| Compound | experimental value | Theory | Strongest IR peak position [1/cm] | Integrated molar absorption coefficient of the strongest IR line [km/mol per formula unit] | Volume-normalized sum of all IR mode intensities [km/mol per Å³] | Strongest IR peak intensity normalized to the sum of all IR intensities [%] | Maximum phonon frequency ω_max at the Gamma point (no NAC) [1/cm] |
|---|---|---|---|---|---|---|---|
| zircon-type scandium vanadate | highest zone-centre phonon 914.2 cm⁻¹ (powder, Raman) | r²SCAN | 788 | 3379 | 105.41 | 46 | 938 |